At the r2SCAN level, HoTl3In4 in P4/mmm (remark: 4f moments left out) shows a total magnetic moment per atom of 0.00 Bohr magnetons per atom.
At the r2SCAN+rVV10 level, orthorhombic Mg2SbN3 in #63 shows an atomic volume of 12.4 A^3/atom.
At the r2SCAN+rVV10 level, tetragonal BaMn2Sb2 in #139 shows a maximum local moment m_max of 4.12 μB, a magnetisation μ0M of 0.00 T and an energy of the lowest non-ferromagnetic order relative to the ferromagnetic state of -312 meV per magnetic atom. Experiment gives it an ordered moment of 3.83 μB (tetragonal ThCr2Si2-type, single crystal, for Mn, 6 K, single-crystal neutron diffraction).
According to r2SCAN, HfTi4Ta in P6/mmm has a volumetric mass density of 8.42 g/cm^3, a crystal binding energy relative to isolated atoms of 5.47 eV per atom and a density of states at the Fermi energy of 0.911 per eV per atom.